First-principles data

ScLaSi2O7 (C2, No. 5)
functional: GGA-PBE
mean electron mass: 2.18 m_e

ordered Sn0.1Si0.4Ge0.5 (I-4m2, No. 119)
functional: r²SCAN
remark: without LO-TO splitting
top optical phonon: 402 cm-1

IrMoWO9 (P4mm, No. 99), under 12 GPa pressure
functional: GGA-PBE
remark: doubtful: the average over energy may be far from the value at the Fermi level itself, and can even change the other way
density of states within about 0.4 eV of the Fermi level: 0.258 states/eV per atom

Mo2WTa2 (C2/m, No. 12), (001) in-plane biaxial strain of +1.5%
functional: LDA
density of states within about 0.2 eV of the Fermi level: 0.492 states/eV per atom

novgorodovaite (CaCH2O3Cl), (001) in-plane biaxial strain of -1.5%
functional: r²SCAN
longest distance from Ca to its first shell of neighbours: 2.478 Å
strain normal to the (001) plane: 1.252 %

ordered Sn0.5Ge0.5 (Imm2, No. 44), under uniaxial strain of -1% in the [010] direction
functional: GFN1-xTB (tight binding)
energy relative to the unstrained cell: 0.522 meV/atom
uniaxial stress, positive in tension: -0.559 GPa

MnP-type iridium monosilicide (Pnma, No. 62), under 5 GPa pressure
functional: r²SCAN
density of states within about 0.2 eV of the Fermi level: 0.335 states/eV per atom

SnZrMg2O6 (Fm-3m, No. 225)
functional: B3LYP
calculated smallest direct gap: 2.690 eV

CdPbSe2 (R3m, No. 160)
functional: GGA-PBEsol
calculated smallest direct gap: 1.525 eV

elemental bismuth-V
functional: MS2
density of states within about 0.2 eV of the Fermi level: 0.628 states/eV per atom
mean Fermi velocity: 14.23 10⁵ m/s

SnAu6Sb (Pmm2, No. 25)
functional: GGA-PBE
remark: doubtful
mean distance to the nearest neighbour: 2.907 Å
lattice constant a: 4.643 Å
lattice constant b: 5.952 Å
lattice constant c: 5.869 Å

Mn2Hf (P6_3/mmc, No. 194), (11-20) in-plane biaxial strain of -2%
functional: LDA
volume: 13 Å³/atom
observed: unstrained Mn2Hf (P63/mmc): volume 14.79 Å³/atom (diffraction)

ordered Hf0.5Zr0.5S1.75Se0.25 (Cm, No. 8)
functional: PET-MAD-S 1.6 (machine-learned potential)
bulk modulus: 45 GPa

GaIn2YO6 (P-6m2, No. 187)
functional: MACE-MPA-0 (machine-learned potential)
energy of formation: -2.2 eV/atom

Mg2PtLi (P63/mmc)
functional: PET-OMAD-S (machine-learned potential)
remark: without LO-TO splitting
top optical phonon: 434 cm-1

2H-aluminium nitride, (0001) in-plane biaxial strain of -0.5%
functional: GGA-PBEsol
calculated smallest direct gap: 4.216 eV
observed: unstrained AlN (wurtzite, P63mc): band gap 6.2 eV (300 K, direct)

PbAlS2F (P4/mmm)
functional: GGA-PBEsol
lattice constant a: 4.787 Å
lattice constant c: 3.752 Å
density: 6.129 g/cm³
mean distance to the nearest neighbour: 2.316 Å
shortest distance from Al to its first shell of neighbours: 1.876 Å
longest distance from Al to its first shell of neighbours: 1.876 Å

ScCsRb2F6 (I4/m, No. 87)
functional: LDA
volume: 19 Å³/atom

Co2Si (dicobalt silicide) (Pnma, No. 62), FM state
functional: WC
net moment: 0.2 μB/atom

zinc-blende SiGe (F-43m)
functional: GGA-PBE
calculated smallest direct gap: 1.347 eV

Pb2ZrFeO6 (Fm-3m)
functional: PET-OMat-S (machine-learned potential)
volume: 13 Å³/atom

MnCoNi6 (P4/mmm)
functional: GGA-PBEsol
volume: 11 Å³/atom

GaBO2S (Ima2, No. 46), shear strain of +2.4% between the [010] and [001] directions
functional: r²SCAN
mean electron mass: 0.37 m_e

Cs2LiLaCl6 (cesium lithium lanthanum chloride) (P4/mmm, No. 123), 33% unlike-species pairs, P4/mmm ordering
functional: HSE06@PBE
calculated band gap: 4.5 eV